{"compound": "orthorhombic KNa₂RbSSe", "space_group": "Imm2, orthorhombic", "method": "DFT-HSE06", "calculated smallest direct gap [eV]": 3.157}
{"compound": "tetragonal Ag₂Cu₂S₄Ti", "space_group": "I-42m, tetragonal", "method": "DFT-PBEsol", "elastic constant C13 [GPa]": 57.97, "elastic constant C33 [GPa]": 106.6, "elastic constant C44 [GPa]": 21.64, "Poisson's ratio (Hill average)": 0.337, "longitudinal speed of sound in a polycrystal [km/s]": 4.658, "transverse speed of sound in a polycrystal [km/s]": 2.311}
{"compound": "trigonal SiSnTe₃", "space_group": "P-31m, trigonal", "method": "r²SCAN+rVV10+SOC", "density of states within about 0.4 eV of the Fermi level [states/eV per atom]": 0.331}
{"compound": "delafossite silver aluminum oxide", "space_group": "R-3m, rhombohedral", "measured": "band gap = 3.2 eV (3-layer polytype, powder, diffuse reflectance)", "method": "DFT-HSE06", "calculated band gap [eV]": 2.8}
{"compound": "KTaO3", "space_group": "Pm-3m", "system": "-2.4% uniaxial strain along [001]", "method": "DFT-r2SCAN", "remark": "doubtful: two programs disagree under PBEsol", "lowest optical phonon at the zone centre (negative if imaginary) [cm⁻¹]": -117.9}
{"compound": "TiNiGa", "space_group": "P-62m", "method": "DFT (LDA)", "density of states within about 0.2 eV of the Fermi level [states/eV per atom]": 0.666}
{"compound": "CuAs", "space_group": "P-3m1", "method": "DFT-r2SCAN", "volume [Å³ per atom]": 18}
{"compound": "tetragonal BaNi₂Si₂Y", "space_group": "P4mm, tetragonal", "method": "DFT-PBEsol", "elastic constant C33 [GPa]": 36.67, "elastic constant C44 [GPa]": 26.13, "Drude plasma energy (mean over directions) [eV]": 3.018, "Drude plasma energy (in the basal plane) [eV]": 3.567, "Drude plasma energy (along c) [eV]": 1.371, "resistivity times mean free path, ρλ (mean over directions) [10⁻¹⁶ Ω m²]": 20.55}
{"compound": "rhombohedral NbSe₁₂Y₆", "space_group": "R-3, rhombohedral", "method": "DFT-r2SCAN", "lowest optical phonon at the zone centre (negative if imaginary) [cm⁻¹]": -47.09}
{"compound": "rhombohedral F₃S₂SeY₃", "space_group": "R32, rhombohedral", "method": "DFT-r2SCAN", "static dielectric constant": 18}
{"compound": "trigonal AlCNSi", "space_group": "P3m1, trigonal", "system": "-2.4% uniaxial strain along [11-20], other dimensions held", "method": "PET-OMAD-S (machine-learned potential)", "energy relative to the unstrained cell [meV/atom]": 8.258, "uniaxial stress, positive in tension [GPa]": -10.59}
{"compound": "tetragonal HfSiTi", "space_group": "P4/nmm, tetragonal", "method": "DFT-PBEsol", "calculated band gap [eV]": 0.0}
{"compound": "MnCo2FeN", "space_group": "P4/mmm", "method": "DFT-PBEsol", "formation energy [eV per atom]": -0.1}
{"compound": "monoclinic Al₂GaInN₄", "space_group": "C2/m, monoclinic", "system": "at 7.5 GPa", "method": "BEEF-vdW", "volume [Å³ per atom]": 10}
{"compound": "BaCaZnTe3", "space_group": "Cmcm", "method": "TM", "hole mass (harmonic mean over directions) [m_e]": 0.383}
{"compound": "monoclinic WO3", "space_group": "P21/c", "system": "+1% uniaxial strain along [010]", "measured": "unstrained WO3 (P21/c): volume = 13.24 Å³/atom (diffraction)", "method": "r²SCAN0+SOC", "volume [Å³ per atom]": 13}
{"compound": "LaBiAl2O6", "space_group": "R3", "method": "DFT-PBEsol", "lowest optical phonon at the zone centre (negative if imaginary) [cm⁻¹]": 87.63}
{"compound": "tetragonal MgCN₂ (magnesium cyanamide)", "space_group": "I-42d, tetragonal", "measured": "MgCN2 (R-3m): formation enthalpy = -60.3 kcal/mol (298 K)", "method": "DFT (LDA)", "remark": "doubtful: it includes the strain energy of another functional's geometry", "formation energy [eV per atom]": -0.7}
{"compound": "triclinic Cu₃Nb₂O₈", "space_group": "P-1, triclinic", "method": "DFT-HSE06", "remark": "not the ground state", "volume [Å³ per atom]": 12}
{"compound": "hexagonal AsCMoTi", "space_group": "P6₃mc, hexagonal", "method": "DFT-PBEsol", "phonon-limited resistivity at 300 K [μΩ cm]": 32}
{"compound": "tetragonal ordered Rb₁.₅K₀.₅Se", "space_group": "P-4m2, tetragonal", "method": "DFT-PBEsol", "bulk modulus [GPa]": 16}
{"compound": "trigonal AlAs₂In₂P", "space_group": "P3m1, trigonal", "method": "DFT-PBEsol", "hole mass (harmonic mean over directions) [m_e]": 0.106, "shear modulus (Hill average) [GPa]": 32.22, "Young's modulus (Hill average) [GPa]": 82.81, "elastic constant C11 [GPa]": 113.4, "elastic constant C12 [GPa]": 42.64}
{"compound": "hexagonal AsCZr₂", "space_group": "P6₃/mmc, hexagonal", "method": "LAK", "volume [Å³ per atom]": 17}
{"compound": "tetragonal IrTa₂", "space_group": "I4/mmm, tetragonal", "system": "on the lattice of Zr2Ir", "method": "PET-MAD-S 1.6 (machine-learned potential)", "lowest optical phonon at the zone centre (negative if imaginary) [cm⁻¹]": 14.15}
{"compound": "tetragonal GeMgS₄Tl₂", "space_group": "I-42m, tetragonal", "method": "evGW0@PBEsol", "calculated smallest direct gap [eV]": 1.752}
{"compound": "tetragonal BaCaPtSr₂", "space_group": "P4/mmm, tetragonal", "method": "DFT-r2SCAN", "phonon-limited resistivity at 300 K [μΩ cm]": 28}
{"compound": "monoclinic LaNa₂S₃ScSe", "space_group": "Pm, monoclinic", "system": "-1% biaxial strain in the (010) plane", "method": "DFT-r2SCAN", "lowest optical phonon at the zone centre (negative if imaginary) [cm⁻¹]": 69.07, "mean electronic relative permittivity": 5.357, "long-wavelength refractive index (mean over directions)": 2.314}
{"compound": "tetragonal B₂Ta₂V", "space_group": "P4/mbm, tetragonal", "method": "DFT-r2SCAN", "phonon-limited resistivity at 300 K [μΩ cm]": 10}
{"compound": "hexagonal CuPd₃", "space_group": "P6₃/mmc, hexagonal", "method": "WC", "volume [Å³ per atom]": 14}
{"compound": "monoclinic As₂Ca₂Cd₂PSbSr₂", "space_group": "Cm, monoclinic", "method": "SOGGA", "remark": "doubtful", "electron effective mass [electron masses]": 0.11}
{"compound": "tetragonal MnNaSe₂", "space_group": "I-4m2, tetragonal", "method": "DFT-HSE06", "formation energy [eV per atom]": -0.8}
{"compound": "orthorhombic AsCa₂MgP", "space_group": "Cmc2₁, orthorhombic", "method": "WC", "hole mass (harmonic mean over directions) [m_e]": 2.732}